Simulation summary

## PbZnS2 (R-3m), under an applied pressure of 6 GPa
HSE06 results
calculated band gap Eg: 0.52 eV

## wurtzite ZnS (P63mc)
r2SCAN results
me*: 0.20 m_e
measured: electron mass = 0.28 m_e (experimental value quoted from Madelung's 1992 compilation)

## Fe2PtNi5 (Pmm2)
vdW-DF-C09 results
remark: doubtful: it includes the strain energy of another functional's geometry
heat of formation: -0.11 eV atom⁻¹

## FeB2 (Pnma)
r2SCAN results
cell volume per atom: 7.1 Å³/atom
measured: FeB2 (P6/mmm): volume = 8.12 Å³/atom (diffraction)

## ordered Ge0.5Si2.5N4 (Pm), +2% strain along [010], no Poisson relaxation
PBE results
remark: doubtful
strain energy per atom: 6.520 meV per atom

## ZrSnSe4, isolated sheet, constrained to the ZrSnS4 lattice
PBE results
electronic density of states near the Fermi level (within about 0.2 eV): 0.206 states/eV per atom

## RbMg2AsS (I-4m2)
PET-MAD-S 1.6 (machine-learned potential) results
lowest zone-centre optic mode frequency (negative when imaginary): 45.16 cm-1

## wurtzite GaP (P6_3mc)
PBEsol results
remark: doubtful
static k value: 12.3
measured: GaP (cubic, F-43m): static permittivity = 11.1

## ordered In0.5Ga1.5O3 (R3), [0001] axis strained uniaxially by -0.75%
PBEsol results
strain energy per atom: 0.488 meV per atom
uniaxial stress σ (positive in tension): -1.751 GPa

## La3Ga (Pm-3m)
PET-OMat-S (machine-learned potential) results
remark: without LO-TO splitting
maximum zone-center phonon frequency (no LO-TO splitting): 98 cm-1

## Mg2AsI (R3m)
PBEsol+D3 results
me*: 0.15 m_e

## GeSiO4 (Ima2), at 3 GPa
PET-OMat-S (machine-learned potential) results
cell volume per atom: 16.1 Å³/atom